GGA-PBEsol run on niobium titanium oxide NbTiO₄ (No. 123), uniaxial [001] strain of +0.8% finished: volume per atom = 9.7 Å^3/atom
CHGNet 0.3.0 (machine-learned potential) run on lead titanium oxide PbTiO₃ (No. 140) finished: volume per atom = 12.5 Å^3/atom [observed: PbTiO3 (P4mm): volume = 12.67 Å³/atom (158 K, diffraction)]
GGA-PBEsol run on Cs₃YI₃Br₃ (No. 160), at 1 gigapascals finished: volume per atom = 46.1 Å^3/atom
rev-vdW-DF2 run on molybdenum tin selenide MoSnSe₄ (No. 10) finished: average Mo-site bond length (6 nearest neighbors) = 2.558 angstrom
GGA-PBEsol run on Ir finished: DOS near E_F (about ±0.2 eV) = 0.917 states/eV per atom, mean Fermi speed = 7.928 10⁵ m/s
r²SCAN run on HfSiN₂O (No. 9) finished: formation energy per atom = -2.02 eV atom⁻¹
GGA-PBEsol run on L12 PdAu3 (Pm-3m), +3% uniaxial strain along [001] finished: density = 17.65 g/cm^3, average nearest-neighbor distance = 2.812 angstrom, shortest center-to-vertex distance in the Pd coordination polyhedron = 2.812 angstrom, first-shell Pd bond distance (max.) = 2.873 angstrom, average transverse strain = -1.291 %
GGA-PBEsol run on manganese telluride MnTe (No. 194), at 6 gigapascals (remark: doubtful) finished: DOS near E_F (about ±0.2 eV) = 0.589 states/eV per atom